First-principles data

Mg2CuBSe4 in Pc / r2SCAN+rVV10 / density ρ: 4.31 g cm⁻³ / formation energy with respect to competing phases: 80 meV per atom / E_coh: 3.88 eV/atom
V2CoO6 in P-1 / r2SCAN+U / density ρ: 3.22 g cm⁻³ / formation energy with respect to competing phases: 14 meV per atom
MnLi2F6 in P4_2/mnm / PBE / mean atomic volume: 10.8 A^3/atom; vs experimental value: MnLi2F6 (P-3m1): volume = 10.44 Å³/atom (diffraction)
elpasolite BiNaCs2F6 / r2SCAN with spin-orbit coupling / VBM spin splitting (r2SCAN): 0.000 meV / Rashba parameter at the VBM (r2SCAN): 0.00 eV Å / r2SCAN spin splitting at the conduction band minimum: 0.000 meV / r²SCAN conduction-band-edge Rashba constant: 0.00 eV Å / valence-band-edge valley splitting calculated with r²SCAN: 0.000 meV